radium oxide [P6₃/mmc, hexagonal]
functional: HSE
calculated smallest valence-to-conduction band separation at the same k-point: 2.46 eV
calculated SOC-corrected band gap: 2.31 eV

GaAl₃Te₆ [P2₁, monoclinic]
functional: r2SCAN+rVV10
shear modulus of elasticity: 10 GPa
elastic modulus: 26 GPa

Ca2MgSeS2 [P3m1]
functional: r²SCAN
calculated smallest valence-to-conduction band separation at the same k-point: 3.47 eV

NiTiF₈ [C2/c, monoclinic]
functional: r2SCAN+rVV10
V/N: 11.7 A^3/atom

Hf₃BN (101) [P2₁/m, monoclinic]
functional: r²SCAN
γ_surf: 2.52 J m⁻²

corundum-type vanadium(III) oxide (101̄4) [R3̄c, rhombohedral]
functional: r2SCAN+rVV10
electron work function: 4.38 eV
expt.: V2O3 (R-3c): work function = 4.9 eV (photoemission spectroscopy)

InGeO₃ [P3̄1m, trigonal], Hᵢ center
functional: the study of a defect in DD-RSH-CAM (with r2SCAN's lattice and size correction)
ΔE_form(H_i, q = +1, E_F = E_VBM) from DD-RSH-CAM with a H₂(g) reservoir: -2.23 eV

MgAl₆SiAs₈ [P4̄2₁m, tetragonal]
functional: HSE
calculated energy gap: 2.03 eV

hexagonal Al₄SiC₄
functional: DD-RSH-CAM
calculated energy gap: 2.10 eV
expt.: band gap = 2.4 eV (hexagonal, single crystal, UV-Vis-NIR transmittance)

LiSr₄BiTe₃ [Pnma, orthorhombic]
functional: r2SCAN+rVV10
formation energy from the elements: -1.66 eV atom⁻¹

TiGe₃Si₈N₁₆ (100) [Pm, monoclinic]
functional: r²SCAN
remark: may be polar
γ_surf: 2.08 J m⁻²

AlSiCN [P3m1, trigonal]
functional: r²SCAN
shear modulus of elasticity: 157 GPa
elastic modulus: 380 GPa

PdAuBi₃ (001) [Pm, monoclinic], slab: large
functional: r²SCAN
ΔE_H* (r2SCAN): 0.27 eV
ΔE_ads(CO) at the r²SCAN level: -0.67 eV
ΔE(H*) − ΔE(CO*) computed with r2SCAN: 0.94 eV

Ta₄Si₅As₃ [P4mm, tetragonal]
functional: r²SCAN
formation energy from the elements: -0.51 eV atom⁻¹

Ba₂Ni₉B₆ [R3̄c, rhombohedral]
functional: r²SCAN
density ρ: 6.99 g cm⁻³
energy relative to competing phases: -5 meV per atom
cohesive energy (E_coh): 5.21 eV atom⁻¹
D(E_F): 0.37 per eV per atom

Cu₂Mg₉Zn₁₄Te₂₄ [Pm, monoclinic]
functional: r²SCAN
formation energy from the elements: -0.68 eV atom⁻¹